Calculations on SrTiO3 (R-3, #148) with PET-OMAD-S+D3(BJ) (machine-learned potential) yield a volume of 12.6 Å³/atom. When SrTiO3 (Pm-3m) is measured, the volume is 11.91 Å³/atom (diffraction).
Calculations on BaLa2ZnSe5 (I4/mcm) with SG4 yield a volume of 26.1 Å³/atom.
Calculations on AgCdIrH6 (F-43m, #216) with BLYP+D3(BJ)+SOC yield a volume of 9.1 Å³/atom.
With PET-OMAD-S (machine-learned potential), we obtain for ordered Sn0.125Ge0.875 (I-42m, #121) a volume of 24.2 Å³/atom.